DFT results

Crystal; Symmetry; System; lab value; Method; Remark; Result
wurtzite CdS; P63mc; +2.4% biaxial strain in the (0001) plane, other dimensions held; unstrained CdS (wurtzite, P63mc): band gap = 2.42 eV (at Γ); WC; -; calculated smallest direct gap 0.965 eV
Ga₆In₂Se₅Te₃; P3m1; -; -; SevenNet-l3i5+D3(BJ) (machine-learned potential); -; volume 28.1 Å³ per atom
MoTa; Cmmm; -; -; DFT (PBE); -; volume 16.9 Å³ per atom
Al₂LaO₆Y; Fm3̄m; -; -; MACE-MPA-0 (machine-learned potential); -; "shear modulus (Hill average) 127.5 GPa; Young's modulus (Hill average) 314.6 GPa; elastic constant C11 341.8 GPa; elastic constant C12 124.3 GPa; elastic constant C44 141.8 GPa"
IrNi3Si4; Pm; -; -; GFN1-xTB (tight binding); doubtful: it relaxed to a cell whose proportions differ from the given one's by over 8%; bulk modulus 111 GPa
C₃TaTi₂; Immm; +2.25% shear strain between [001] and [100]; -; DFT (PBE); -; "density of states within about 0.2 eV of the Fermi level 0.273 states/eV per atom; energy relative to the unstrained cell 3.760 meV/atom; shear stress 5.107 GPa"
MoNbSe₂Te₂; P3m1; -; -; vdW-DF-cx; -; calculated band gap 0.00 eV
AgSeTl; Pnma; -; -; AM05; doubtful; hole mass (harmonic mean over directions) 0.558 m_e
ordered Ga₀.₅Al₀.₅As; P3m1; -; -; DFT-LDA; -; volume 22.4 Å³ per atom
Cu₃InO₂; R3̄m; at 7.5 GPa; -; PET-OMAD-S (machine-learned potential); without LO-TO splitting; highest zone-center phonon 595 cm⁻¹
ordered Ge₀.₇₅Sn₀.₂₅; P4̄m2; -2% biaxial strain in the (100) plane; -; rSCAN; -; "density of states within about 0.2 eV of the Fermi level 0.029 states/eV per atom; energy relative to the unstrained cell 9.031 meV/atom; mean in-plane stress, positive in tension -2.864 GPa"
GeMg₂O₆Sn; Cc; +0.5% biaxial strain in the (100) plane; -; r2SCAN+D3(BJ); -; calculated band gap 2.69 eV
Sb₂Se₂Te; R3̄m; -0.5% uniaxial strain along [1-100]; -; HSE06@PBE; -; calculated smallest direct gap 0.442 eV
In₂N₃Y; P3̄m1; -; -; r2SCAN+rVV10; -; electron effective mass 0.14 electron masses
SSn; Pnma; -; volume = 24.31 Å³/atom (diffraction); DFT (PBEsol); -; volume 23.5 Å³ per atom
ordered NiSi₀.₂₅Ge₀.₇₅; Pm; -; -; DFT (r2SCAN); -; density of states within about 0.2 eV of the Fermi level 0.266 states/eV per atom
α-GeTe; R3m; +3% biaxial strain in the (0001) plane, other dimensions held; -; HSE06@PBE; -; calculated smallest direct gap 0.892 eV
CaCuO₄Sn; I4mm; at 1.5 GPa; -; DFT (PBEsol); -; change in volume -1.103 %
MoN₂Zr; R3̄m; -; -; LAK; -; "density of states within about 0.2 eV of the Fermi level 0.504 states/eV per atom; mean Fermi velocity 4.876 10⁵ m/s"
Ti3C2Ge; P63/mmc; +0.8% biaxial strain in the (0001) plane; -; DFT (PBEsol); -; strain normal to the (0001) plane -0.462 %
trigonal Ge₂Sb₂Te₅; -; -; optical gap = 0.5 eV (hexagonal); optB88-vdW; -; calculated band gap 0.34 eV
F₄HgRb₂; I4/mmm; at 1 GPa; -; DFT (r2SCAN); -; hole mass (harmonic mean over directions) 0.833 m_e
S₂Zr; P3̄m1; -2.25% biaxial strain in the (0001) plane; -; DFT (r2SCAN); doubtful: it includes the strain energy of another functional's geometry; energy relative to the unstrained cell 31.74 meV/atom
Zr3TiO8; I-42m; +2% biaxial strain in the (110) plane, other dimensions held; -; rigid-ion Morse (force field); -; "energy relative to the unstrained cell 12.41 meV/atom; mean in-plane stress, positive in tension 8.250 GPa"
PtSe₄W; -; free-standing 2D crystal; -; HSE03; doubtful: this k-mesh is coarse for a metal; work function 5.03 eV
NbS₈TaW₂; P6̄m2; -; -; rev-vdW-DF2; -; "density 6.661 g/cm³; mean distance to the nearest neighbour 2.446 Å; lattice constant a 3.245 Å; lattice constant c 24.55 Å; mean distance from the S site to its 3 nearest neighbours 2.446 Å"
O₄SiTi; P2; -3.6% uniaxial strain along [010], other dimensions held; -; DFT (PBEsol); -; "energy relative to the unstrained cell 7.376 meV/atom; uniaxial stress, positive in tension -3.419 GPa"
inverse Heusler Fe₂NiSi; -; -; -; DFT (PBE); -; "density of states within about 0.2 eV of the Fermi level 0.955 states/eV per atom; mean Fermi velocity 2.847 10⁵ m/s; spin polarisation near the Fermi level -49.13 %; largest spin moment on one atom 2.467 μB"
Al2O3; R-3; +1% uniaxial strain along [0001]; unstrained Al2O3 (R-3c): volume = 8.49 Å³/atom (diffraction); DFT (PBEsol); -; volume 9.1 Å³ per atom
ordered AlAs₀.₅Sb₀.₅; P4̄m2; -; -; DFT (PBEsol); -; "lattice constant a 4.188 Å; lattice constant c 5.931 Å; density 4.000 g/cm³; mean distance to the nearest neighbour 2.535 Å"
CdHf₄Pt; C2/m; -; -; DFT-LDA; -; density of states within about 0.2 eV of the Fermi level 0.629 states/eV per atom
Ga4Se3S; P3m1; -; -; PBE+D3(BJ); doubtful; density 4.814 g/cm³